Simulation summary

Task: estimate the r2SCAN+rVV10 result for BaMn$_{2}$Te$_{6}$ in I4/mmm.
Answer: volume per atom 35 Å³ per atom

When NiGa (Pm-3m) is measured, the volume is 12.09 Å³/atom (diffraction).
Q: What does PBEsol give for B2 NiGa in Pm-3m?
A: The volume per atom is 12 Å³ per atom.

Q: What does r²SCAN give for Cr2TiO5 in C2/c?
A: The volume per atom is 10 Å³ per atom.

Task: estimate the r²SCAN result for Lu$_{4}$B$_{6}$O$_{15}$ in R3.
Answer: volume per atom 14 Å³ per atom

Q: What does vdW-DF-cx give for Re2SeS3 in P-1?
A: The volume per atom is 19 Å³ per atom.

Q: What does r²SCAN give for Mg$_{2}$NbB$_{6}$ in P6/mmm?
A: The volume per atom is 9 Å³ per atom.

Task: estimate the LDA result for LiMg$_{2}$Si$_{4}$As$_{7}$ in P2$_{1}$.
Answer: volume per atom 22 Å³ per atom

Task: estimate the r²SCAN result for AcTiO$_{3}$ in Pnma.
Answer: volume per atom 13 Å³ per atom